orthorhombic SnAsGe2 [Pmm2], at 4 GPa; MS2; calculated band gap: 0.00 eV
Hf2Mo2CN [Cmmm], +3% biaxial strain in the (010) plane; RPBE; calculated band gap: 0.00 eV
wurtzite CdS, +1.5% biaxial strain in the (0001) plane, other dimensions held; GLLB-SC; calculated band gap: 2.24 eV; vs lab value: unstrained CdS (P63mc): band gap 2.4 eV (295 K)
cubic TiCaO3 [Pm-3m], on the lattice of PbTiO3; GW (G0W0@LDA); calculated band gap: 3.28 eV; vs lab value: TiCaO3 (Pnma): band gap 3.4 eV (n-type)
orthorhombic Zn3Cd2MgO6 [C222], +1.5% shear strain between [100] and [010]; PBE; calculated band gap: 0.54 eV
trigonal GaYN2 [P3m1], +2.4% biaxial strain in the (0001) plane, other dimensions held; HSE06; calculated band gap: 1.77 eV
alpha-AlLiO2; PBE+D3(BJ); calculated band gap: 6.47 eV
In2TeSe, sheet, +1% biaxial strain in its plane; HSE06@PBE; calculated band gap: 1.62 eV
rhombohedral Al5Cu5Ru2 [R3]; PBEsol; calculated band gap: 0.00 eV
tetragonal AlRu2Ti [P4/mmm]; r²SCAN; calculated band gap: 0.00 eV
WSSe, 2D sheet, -2.4% biaxial strain in its plane; HSE06@PBE; calculated band gap: 2.19 eV
trigonal ZnCdSe2 [P3m1], +1% biaxial strain in the (0001) plane; GW (G0W0@PBE); calculated band gap: 1.58 eV; vs lab value: unstrained ZnCdSe2 (alloy, F-43m): band gap 2.1 eV (experimental value quoted from Adachi's 2009 compilation)
GeSiO4 [Cmmm], at 6 GPa; HSE06@PBE; calculated band gap: 4.96 eV
mixed-valence perovskite AuCsCl3, +2.4% uniaxial strain along [001]; HSE06@PBE; calculated band gap: 1.14 eV
Sn2SSe [Pmn21]; HSE06; calculated band gap: 1.05 eV
rhombohedral GaIn3O6 [R3], +4.5% shear strain between [11-20] and [0001]; PBE; calculated band gap: 1.12 eV
Mn3Co6Ga2Ge [P-3m1]; PBEsol; calculated band gap: 0.00 eV
tetragonal SnHfPb2O6 [P4/mmm]; LDA; calculated band gap: 2.29 eV
Y2Ge2O7 [C2/m]; HSE06@PBE; calculated band gap: 5.90 eV
cubic SrTiO3 [Pm-3m]; HSE06; calculated band gap: 3.28 eV; vs lab value: band gap 3.2 eV (bulk)
monoclinic AlGa6InN8 [Pm], +1% biaxial strain in the (010) plane, other dimensions held; HSE06@PBE; calculated band gap: 2.55 eV
orthorhombic PdPbS2 [Imma]; r²SCAN; calculated band gap: 0.42 eV
trigonal Cd6S5Se [P3m1], +1.6% biaxial strain in the (10-10) plane; AM05; calculated band gap: 0.67 eV
TaB [Fm-3m], on the lattice of TaC; RPBE; calculated band gap: 0.00 eV; vs lab value: unstrained TaB (Cmcm): band gap 0 eV (a metal, no gap)